monoclinic Li4B2O5 [C2/c]
functional: DFT-r2SCAN
ΔH_f: -2.43 eV per atom

tetragonal RbOF [I4mm]
functional: DFT-r2SCAN
magnetic moment per atom: 0.00 μB/atom

ThNb2C2 [C2/c], (11-1) surface
functional: DFT-r2SCAN
surface energy: 1.63 J/m2

orthorhombic NiOsO4 [Cmmm], temperature: 300
functional: DFT-r2SCAN
Γ_4ph/Γ_total of heat-carrying phonons at 300 K (r2SCAN, BTE): 2.7 %
MFP below which phonons contribute 50% of κ_lat at 300 K (r²SCAN, BTE): 49.7 nm

MgFePt6 [P4/mmm]
functional: DFT-r2SCAN
modulus of rigidity: 90 GPa
elastic modulus: 238 GPa

tetragonal Pd5PbAs [P4/mmm]
functional: DFT-PBEsol
ΔH_f: -0.36 eV per atom

YSc2N3 [P-3m1]
functional: DFT-HSE06
calculated minimum direct band gap: 1.76 eV

TiPt2 [Immm], (110) surface
functional: DFT-r2SCAN
electron work function: 4.72 eV

cubic TaZn3 [Pm-3m]
functional: DFT-r2SCAN
atomic volume: 14.7 Å³ per atom

monoclinic Co2Al9(111) surface [P2_1/c], NM calculation
functional: DFT-r2SCAN
surface energy: 1.39 J/m2

cubic RuO4
functional: r²SCAN+rVV10
atomic volume: 14.3 Å³ per atom

Ag4As2O5 [Pnna]
functional: DD-r²SCANH with spin-orbit coupling
calculated band gap: 3.48 eV

Cr2GaC MAX phase, NM calculation
functional: DFT-r2SCAN
bulk modulus B: 205 GPa
observed: Cr2GaC (P63/mmc): bulk modulus 188 GPa (powder, synchrotron XRD in a diamond anvil cell to 50 GPa)

ZnV2S4 [Fd-3m]
functional: DFT-r2SCAN
crystal density: 3.86 g/cm^3
decomposition energy (negative if stable): 28 meV/atom
E_coh: 4.37 eV per atom

Hf5AgSn3 [P63/mcm], (0001) surface
functional: DFT-PBEsol
electron work function: 3.78 eV

monoclinic VMoF6 [C2/m]
functional: DFT-r2SCAN
ΔH_f: -2.96 eV per atom